Computed values

[PBE+D3(BJ)] orthorhombic BaCl2 (space group Pnma): volume = 29.1 Å³/atom; vs experimental value: volume 29.24 Å³/atom (diffraction)
[PBE] Mg14InSb (space group P-6m2): density = 2.607 g/cm³, mean distance from the In site to its 12 nearest neighbours = 3.194 Å
[PBE0@PBE] PbSeO3 (lead selenite), ultrathin sheet, isotropic in-plane strain of +1.5%: calculated band gap = 5.60 eV
[LDA] rhombohedral lead zirconate (space group #160): energy relative to the Pm-3m structure = -34.86 meV/atom
[PET-OMAD-S (machine-learned potential)] WMo5N6 (space group #12): energy of formation = -0.59 eV/atom
[PBE] In3PAsSb (space group #8), (001) biaxial strain, ε = -3.6%: lattice constant a = 14.13 Å, lattice constant b = 4.270 Å, lattice constant c = 12.86 Å, density = 5.388 g/cm³, mean distance to the nearest neighbour = 2.624 Å, shortest distance from P to its first shell of neighbours = 2.549 Å
[PBEsol] BiGaN2 (space group P3m1): density = 8.094 g/cm³, mean distance to the nearest neighbour = 2.055 Å, lattice constant a = 3.333 Å, lattice constant c = 6.542 Å, mean distance from the Bi site to its 4 nearest neighbours = 2.424 Å
[PBE] hcp iridium: density of states within about 0.2 eV of the Fermi level = 1.229 states/eV per atom, mean Fermi velocity = 5.266 10⁵ m/s, shear modulus (Hill average) = 140.0 GPa, Young's modulus (Hill average) = 369.8 GPa, energy relative to the fcc structure = 73.79 meV/atom, Poisson's ratio (Hill average) = 0.320; vs experimental value: Ir (Fm-3m): Poisson's ratio 0.26; Ir (fcc, Fm-3m): shear modulus 209 GPa, Young's modulus 528 GPa
[PW91] Pb3HfTi2O9 (space group #25): energy of formation = -2.50 eV/atom
[TPSS] NaAs (space group #19), at 4 gigapascals: mean electron mass = 0.28 m_e
[PBE+U] Ba3CoRuO6 (space group #15): volume = 15.8 Å³/atom
[rSCAN] InSc2BN4 (space group #119): volume = 11.0 Å³/atom
[revTPSS] NbWMo2 (space group #10), (001) biaxial strain, ε = +1%: density of states within about 0.2 eV of the Fermi level = 0.462 states/eV per atom, mean Fermi velocity = 7.248 10⁵ m/s, energy relative to the unstrained cell = 3.964 meV/atom, mean in-plane stress, positive in tension = 4.131 GPa
[SevenNet-l3i5 (machine-learned potential)] PtFe2 (space group #164): volume = 12.4 Å³/atom
[WC] Pt2Pd2GeSi3 (space group Pm): volume = 15.3 Å³/atom
[PBE] Na2RbBiI6 (space group #225): calculated band gap = 2.41 eV
[r2SCAN] GaAl7As8 (space group P-4m2): volume = 22.9 Å³/atom
[B3LYP] Tl2AuCuO2 (space group C2/m): calculated smallest direct gap = 2.555 eV
[PBEsol] Ba2Mn3As2O2 (space group #139) (remark: not the ground state): density = 6.620 g/cm³, mean distance to the nearest neighbour = 2.313 Å, lattice constant a = 3.907 Å, lattice constant c = 20.42 Å, mean distance from the Mn site to its 4 nearest neighbours = 2.235 Å; vs experimental value: a = 4.248, c = 19.77 Å
[PBEsol] HgZn2SeTe2 (space group #156): energy of formation = -0.34 eV/atom
[LDA] ordered W0.125Mo0.875 (space group #10), (100) biaxial strain, ε = +1.2%: lattice constant a = 2.672 Å, lattice constant b = 8.932 Å, lattice constant c = 5.237 Å, density = 11.55 g/cm³, mean distance to the nearest neighbour = 2.672 Å, shortest distance from W to its first shell of neighbours = 2.672 Å
[LDA] MoSeTe (space group #164), (0001) biaxial strain, ε = -2.4%: calculated band gap = 0.42 eV
[PBEsol] MgCoGeO4 (space group #74): energy of formation = -1.73 eV/atom
[PBE+D3(BJ)-ATM] zinc-blende aluminum nitride, (111) biaxial strain, ε = +2% (remark: without LO-TO splitting): top optical phonon = 637 cm-1; vs experimental value: AlN (F-43m): highest zone-centre phonon 646 cm⁻¹ (film, infrared spectroscopic ellipsometry)